With r²SCAN, we obtain for Tl₃Sr₂YO₈ in P2₁/m a bulk modulus B of 116 GPa.
Calculations on LaY2BiTa2O12 in P2/c with r²SCAN yield a bulk modulus B of 139 GPa.
Calculations on ZrMoAl₆ in P4/mmm with PBEsol yield a bulk modulus B of 126 GPa.
Calculations on Sr₂Cd₂SbAsF₂ in Pmma with r²SCAN yield a bulk modulus B of 49 GPa.
With r²SCAN, we obtain for Th₄SnO₆ in I4/mmm a bulk modulus B of 146 GPa.
With r²SCAN, we obtain for Ta₃N in I4/mmm a bulk modulus B of 257 GPa.
With r²SCAN, we obtain for rh-indium sesquioxide a bulk modulus B of 176 GPa. In the lab, it shows a bulk modulus of 176 GPa (powder, room-temperature X-ray diffraction in a diamond anvil cell).
With r²SCAN, we obtain for ThNi₂RuBe₂ in Cmmm a bulk modulus B of 163 GPa.
With r²SCAN, we obtain for Ti₄Ta₉V₅Ge₆C₁₂ in Cm a bulk modulus B of 223 GPa.
With r²SCAN, we obtain for B2 TiCo a bulk modulus B of 160 GPa. When it is measured, the bulk modulus is 154 GPa.
With r²SCAN, we obtain for TaRu₂Zn in Fm3̄m a bulk modulus B of 247 GPa.
Calculations on V₂ReCo in P4/mmm with r²SCAN yield a bulk modulus B of 252 GPa.
Calculations on KY2NiC5 in Pmn21 with r²SCAN yield a bulk modulus B of 74 GPa.
With r²SCAN, we obtain for Sc₃B₄O in R3̄m a bulk modulus B of 194 GPa.
With r²SCAN, we obtain for Be₃ZnGe₄As₈ in P4̄ a bulk modulus B of 75 GPa.
With r²SCAN, we obtain for Ti7C3 in R-3m a bulk modulus B of 137 GPa.
With r²SCAN, we obtain for Be₅Zn₇AsP₇ in P4̄m2 a bulk modulus B of 84 GPa.
Calculations on Ta2Cr3Ge in Cmcm with r²SCAN yield a bulk modulus B of 247 GPa.